Computed values

SrNbO<sub>2</sub>Se (#123) by MACE-MPA-0 (machine-learned potential) -> Voigt–Reuss–Hill shear modulus 41.26 GPa, isotropic Young's modulus in the Voigt–Reuss–Hill (VRH) scheme 108.8 GPa, elastic stiffness c11 251.2 GPa, elastic stiffness c12 103.3 GPa, elastic stiffness c13 32.65 GPa, elastic stiffness c33 133.5 GPa
PbB<sub>2</sub>GeO<sub>6</sub> (#148) by MACE-MPA-0 (machine-learned potential) -> Voigt–Reuss–Hill shear modulus 54.04 GPa, isotropic Young's modulus in the Voigt–Reuss–Hill (VRH) scheme 140.9 GPa, elastic stiffness c11 263.8 GPa, elastic stiffness c12 77.98 GPa, elastic stiffness c13 83.24 GPa, elastic stiffness c33 126.9 GPa
3C-SiC (F-43m) by PET-OMat-S (machine-learned potential) -> Voigt–Reuss–Hill shear modulus 185.5 GPa, isotropic Young's modulus in the Voigt–Reuss–Hill (VRH) scheme 430.2 GPa, total energy with respect to the P63mc structure -5.62 meV atom⁻¹, Poisson's ratio (Voigt–Reuss–Hill average) 0.160, calculated Vickers hardness (empirical relation) 28.01 GPa, longitudinal acoustic velocity (polycrystalline average) 12.01 km/s; vs experiment: shear modulus = 168.3 GPa (β, cubic), Young's modulus = 390 GPa (β, zincblende, approximate), Poisson's ratio = 0.14 (3C (β)), microindentation hardness = 2500 kgf/mm² (β, cubic), longitudinal speed of sound = 11.2 km/s (cubic)
ordered AgTa<sub>0.5</sub>Nb<sub>0.5</sub>O<sub>3</sub> (#146) by MACE-MPA-0 (machine-learned potential) -> Voigt–Reuss–Hill shear modulus 38.98 GPa, isotropic Young's modulus in the Voigt–Reuss–Hill (VRH) scheme 105.8 GPa, elastic stiffness c11 201.7 GPa, elastic stiffness c12 103.1 GPa, elastic stiffness c13 82.52 GPa, elastic stiffness c33 176.8 GPa
RuNiGeSi (#31) by SevenNet-l3i5 (machine-learned potential) -> Voigt–Reuss–Hill shear modulus 57.10 GPa, isotropic Young's modulus in the Voigt–Reuss–Hill (VRH) scheme 154.8 GPa
In4Ga2Sb3As3 (Cm) by PET-OMAD-S (machine-learned potential) -> Voigt–Reuss–Hill shear modulus 22.78 GPa, isotropic Young's modulus in the Voigt–Reuss–Hill (VRH) scheme 59.15 GPa
ordered ZnS<sub>0.5</sub>Te<sub>0.5</sub> (#160) by PET-OMat-S (machine-learned potential) -> Voigt–Reuss–Hill shear modulus 22.88 GPa, isotropic Young's modulus in the Voigt–Reuss–Hill (VRH) scheme 59.67 GPa, elastic stiffness c11 87.14 GPa, elastic stiffness c12 32.84 GPa, elastic stiffness c13 29.54 GPa, elastic stiffness c33 99.23 GPa
Ga<sub>3</sub>As<sub>2</sub>Sb (#44), constrained to the In<sub>3</sub>As<sub>2</sub>Sb lattice by PET-OMat-S (machine-learned potential) -> Voigt–Reuss–Hill shear modulus 24.59 GPa, isotropic Young's modulus in the Voigt–Reuss–Hill (VRH) scheme 49.36 GPa, Poisson's ratio (Voigt–Reuss–Hill average) 0.004, longitudinal acoustic velocity (polycrystalline average) 3.437 km/s, speed of sound (shear waves, polycrystal) 2.425 km/s, Θ<sub>D</sub> (elastic) 247.1 K
cubic PbTiO3 (Pm-3m), started as Pm-3m by PBE -> Voigt–Reuss–Hill shear modulus 90.98 GPa, isotropic Young's modulus in the Voigt–Reuss–Hill (VRH) scheme 232.1 GPa, total energy with respect to the P4mm structure 41.11 meV atom⁻¹, Poisson's ratio (Voigt–Reuss–Hill average) 0.276, longitudinal acoustic velocity (polycrystalline average) 6.041 km/s; vs experiment: PbTiO3 (P4mm): Young's modulus = 81 GPa (298 K); PbTiO3 (phase not stated): Poisson's ratio = 0.2 (approximate, ceramic with PbTiO3 main phase)
Sc2Ni2SnTe (R3m) by PET-OMat-S (machine-learned potential) -> Voigt–Reuss–Hill shear modulus 59.41 GPa, isotropic Young's modulus in the Voigt–Reuss–Hill (VRH) scheme 145.5 GPa, elastic stiffness c11 165.5 GPa, elastic stiffness c12 50.36 GPa, elastic stiffness c13 48.54 GPa, elastic stiffness c33 166.5 GPa
Fe3Pt2Mn3 (P-4m2) by PET-OMat-S (machine-learned potential) (remark: not the ground state) -> Voigt–Reuss–Hill shear modulus 73.73 GPa, isotropic Young's modulus in the Voigt–Reuss–Hill (VRH) scheme 181.1 GPa, elastic stiffness c11 174.4 GPa, elastic stiffness c12 92.68 GPa, elastic stiffness c13 80.54 GPa, elastic stiffness c33 148.7 GPa
cubic Cs<sub>2</sub>AgSbBr<sub>6</sub> by PET-OMat-S (machine-learned potential) -> Voigt–Reuss–Hill shear modulus 7.48 GPa, isotropic Young's modulus in the Voigt–Reuss–Hill (VRH) scheme 20.21 GPa, elastic stiffness c11 31.38 GPa, elastic stiffness c12 18.30 GPa, elastic stiffness c44 8.18 GPa, Poisson's ratio (Voigt–Reuss–Hill average) 0.351
cubic CsMnF3 (Pm-3m), on the lattice of CsCdF3 by PBEsol -> Voigt–Reuss–Hill shear modulus 21.91 GPa, isotropic Young's modulus in the Voigt–Reuss–Hill (VRH) scheme 55.97 GPa, elastic stiffness c11 63.56 GPa, elastic stiffness c12 31.11 GPa, elastic stiffness c44 26.79 GPa, maximum site-projected spin moment 4.482 μB; vs experiment: unstrained CsMnF3 (Pm-3m): ordered moment = 4.77 μB (for Mn, 10 K, neutron powder diffraction)
In<sub>3</sub>PAs<sub>2</sub> (#44) by GFN1-xTB (tight binding) -> Voigt–Reuss–Hill shear modulus 17.43 GPa, isotropic Young's modulus in the Voigt–Reuss–Hill (VRH) scheme 47.49 GPa, Poisson's ratio (Voigt–Reuss–Hill average) 0.362, calculated Vickers hardness (empirical relation) 2.632 GPa, longitudinal acoustic velocity (polycrystalline average) 3.908 km/s, speed of sound (shear waves, polycrystal) 1.816 km/s
V2CrO6 (I-42m) by MACE-MPA-0 (machine-learned potential) -> Voigt–Reuss–Hill shear modulus 29.60 GPa, isotropic Young's modulus in the Voigt–Reuss–Hill (VRH) scheme 83.12 GPa, elastic stiffness c11 165.8 GPa, elastic stiffness c12 146.2 GPa, elastic stiffness c13 104.9 GPa, elastic stiffness c33 260.2 GPa
alpha-BeCl2 (Ibam) by rev-vdW-DF2 -> Voigt–Reuss–Hill shear modulus 8.04 GPa, isotropic Young's modulus in the Voigt–Reuss–Hill (VRH) scheme 20.07 GPa, Poisson's ratio (Voigt–Reuss–Hill average) 0.247
K2AgF3 (P-3m1) by PBE -> Voigt–Reuss–Hill shear modulus 9.60 GPa, isotropic Young's modulus in the Voigt–Reuss–Hill (VRH) scheme 26.50 GPa, elastic stiffness c11 51.71 GPa, elastic stiffness c12 32.18 GPa, elastic stiffness c13 28.36 GPa
Se<sub>2</sub>MoO<sub>9</sub> (#65) by PET-OMAD-S (machine-learned potential) -> Voigt–Reuss–Hill shear modulus 111.2 GPa, isotropic Young's modulus in the Voigt–Reuss–Hill (VRH) scheme 263.6 GPa
ordered Co<sub>2</sub>Ti<sub>0.5</sub>Zr<sub>0.5</sub>Si<sub>2</sub> (#12) by PET-OMat-S (machine-learned potential) -> Voigt–Reuss–Hill shear modulus 86.03 GPa, isotropic Young's modulus in the Voigt–Reuss–Hill (VRH) scheme 221.4 GPa, Poisson's ratio (Voigt–Reuss–Hill average) 0.287, longitudinal acoustic velocity (polycrystalline average) 6.859 km/s, speed of sound (shear waves, polycrystal) 3.748 km/s, Θ<sub>D</sub> (elastic) 526.4 K
rock-salt BaS by WC -> Voigt–Reuss–Hill shear modulus 26.51 GPa, isotropic Young's modulus in the Voigt–Reuss–Hill (VRH) scheme 66.82 GPa, elastic stiffness c11 106.1 GPa, elastic stiffness c12 16.73 GPa, elastic stiffness c44 18.43 GPa
SrPbHf<sub>2</sub>S<sub>6</sub> (#38) by MACE-MPA-0 (machine-learned potential) -> Voigt–Reuss–Hill shear modulus 26.37 GPa, isotropic Young's modulus in the Voigt–Reuss–Hill (VRH) scheme 67.88 GPa, Poisson's ratio (Voigt–Reuss–Hill average) 0.287, longitudinal acoustic velocity (polycrystalline average) 3.873 km/s, speed of sound (shear waves, polycrystal) 2.116 km/s, Θ<sub>D</sub> (elastic) 244.2 K
ScLuSi2O7 (C2) by SevenNet-0 (machine-learned potential) -> Voigt–Reuss–Hill shear modulus 65.27 GPa, isotropic Young's modulus in the Voigt–Reuss–Hill (VRH) scheme 170.8 GPa, Poisson's ratio (Voigt–Reuss–Hill average) 0.308, longitudinal acoustic velocity (polycrystalline average) 7.017 km/s, speed of sound (shear waves, polycrystal) 3.693 km/s, Θ<sub>D</sub> (elastic) 533.4 K
ReMoO6 (P4/mmm) by PET-OMat-S (machine-learned potential) -> Voigt–Reuss–Hill shear modulus 137.5 GPa, isotropic Young's modulus in the Voigt–Reuss–Hill (VRH) scheme 339.4 GPa, elastic stiffness c11 365.3 GPa, elastic stiffness c12 220.7 GPa, elastic stiffness c13 44.96 GPa, elastic stiffness c33 562.0 GPa
ZnPdO<sub>2</sub> (#53) by SevenNet-0 (machine-learned potential) -> Voigt–Reuss–Hill shear modulus 28.05 GPa, isotropic Young's modulus in the Voigt–Reuss–Hill (VRH) scheme 78.55 GPa, Poisson's ratio (Voigt–Reuss–Hill average) 0.401, longitudinal acoustic velocity (polycrystalline average) 5.031 km/s, speed of sound (shear waves, polycrystal) 2.050 km/s, Θ<sub>D</sub> (elastic) 296.3 K
PbHgSSe (#123) by MACE-MPA-0 (machine-learned potential) -> Voigt–Reuss–Hill shear modulus 19.51 GPa, isotropic Young's modulus in the Voigt–Reuss–Hill (VRH) scheme 50.90 GPa, elastic stiffness c11 78.88 GPa, elastic stiffness c12 40.27 GPa, elastic stiffness c13 24.48 GPa, elastic stiffness c33 61.46 GPa
Co<sub>6</sub>Ir (#164) by PET-OMat-S (machine-learned potential) -> Voigt–Reuss–Hill shear modulus 102.3 GPa, isotropic Young's modulus in the Voigt–Reuss–Hill (VRH) scheme 258.6 GPa, elastic stiffness c11 343.6 GPa, elastic stiffness c12 124.4 GPa, elastic stiffness c13 91.77 GPa, elastic stiffness c33 338.4 GPa
ordered WS<sub>1.5</sub>Te<sub>0.5</sub> (#164), P3m1-ordered, unlike-pair fraction 5% by PET-MAD-S 1.6+D3(BJ) (machine-learned potential) -> Voigt–Reuss–Hill shear modulus 32.37 GPa, isotropic Young's modulus in the Voigt–Reuss–Hill (VRH) scheme 82.06 GPa, frequency of the highest optical mode at Γ in the computed cell 424.7 cm^-1, energy measured from that of the P3m1 ordering with an unlike-pair fraction of 20% 6.205 meV atom⁻¹, Poisson's ratio (Voigt–Reuss–Hill average) 0.267
CoAl<sub>3</sub> (#123) by MACE-MPA-0 (machine-learned potential) -> Voigt–Reuss–Hill shear modulus 23.23 GPa, isotropic Young's modulus in the Voigt–Reuss–Hill (VRH) scheme 64.28 GPa, elastic stiffness c11 173.5 GPa, elastic stiffness c12 64.29 GPa, elastic stiffness c13 68.69 GPa, elastic stiffness c33 103.7 GPa
ordered GaTe<sub>0.5</sub>Se<sub>0.5</sub> (#164) by PBE+D3(BJ) -> Voigt–Reuss–Hill shear modulus 17.52 GPa, isotropic Young's modulus in the Voigt–Reuss–Hill (VRH) scheme 43.54 GPa, elastic stiffness c11 79.28 GPa, elastic stiffness c12 21.30 GPa, elastic stiffness c13 10.38 GPa
Cu<sub>2</sub>MgSi<sub>2</sub>O<sub>6</sub> (#148) by MACE-MPA-0 (machine-learned potential) -> Voigt–Reuss–Hill shear modulus 15.43 GPa, isotropic Young's modulus in the Voigt–Reuss–Hill (VRH) scheme 41.60 GPa, elastic stiffness c11 189.7 GPa, elastic stiffness c12 109.0 GPa, elastic stiffness c13 8.95 GPa, elastic stiffness c33 19.73 GPa
AlGa2N3 (P-3m1) by r2SCAN -> Voigt–Reuss–Hill shear modulus 179.2 GPa, isotropic Young's modulus in the Voigt–Reuss–Hill (VRH) scheme 435.3 GPa, elastic stiffness c11 549.1 GPa, elastic stiffness c12 130.1 GPa, elastic stiffness c13 81.03 GPa
Pb<sub>2</sub>SnSe<sub>4</sub> (#40) by MACE-MPA-0 (machine-learned potential) -> Voigt–Reuss–Hill shear modulus 9.84 GPa, isotropic Young's modulus in the Voigt–Reuss–Hill (VRH) scheme 25.83 GPa, Poisson's ratio (Voigt–Reuss–Hill average) 0.313, longitudinal acoustic velocity (polycrystalline average) 2.360 km/s, speed of sound (shear waves, polycrystal) 1.232 km/s, Θ<sub>D</sub> (elastic) 130.5 K